First-principles data

aragonite CaCO3 by DFT (r2SCAN) → mean atomic volume 11.2 Å³ per atom; vs experiment: volume 11.35 Å³/atom (diffraction)